First-principles data

* AlBN₂ (#8): HSE computed E_gap 4.25 eV
* BiSr₂I (#166): HSE computed E_gap 1.59 eV
* HgAl2Te4 (P-42m): GGA-PBEsol computed E_gap 0.81 eV
* NiCo4Pd (P2/m): r²SCAN computed E_gap 0.00 eV
* TaGaBaO₅ (#15): DD-RSH-CAM computed E_gap 6.50 eV
* stannous selenide (#166), lattice parameters set to GeSe values: r2SCAN+rVV10+SOC computed E_gap 0.00 eV [expt.: unstrained SnSe (orthorhombic Pnma layered): band gap = 0.94 eV (powder, 300 K, diffuse reflectance)]
* ZrS3 (P21/m), +0.75% uniaxial strain along [100]: TM computed E_gap 1.20 eV [expt.: unstrained ZrS3 (monoclinic, P21/m): optical gap = 2.17 eV (single crystal, optical transmission)]
* AgZn3InS5 (P1), at 2 GPa: r2SCAN+SOC computed E_gap 1.82 eV
* Mg₂Hg₂STe₂Se (#38), lattice parameters set to Cd₂Mg₂STe₂Se values: HSE computed E_gap 1.18 eV
* NaNCO (#160), P = 7.5 GPa: GW (G0W0 from PBE) computed E_gap 7.85 eV
* RuGa2 (Fddd), at 3 GPa: HSE computed E_gap 0.58 eV [expt.: RuGa2 (Fddd) at ambient pressure: optical gap = 0.85 eV (300 K, direct)]
* Al₄GaBN₆ (#8): DFT-LDA computed E_gap 3.81 eV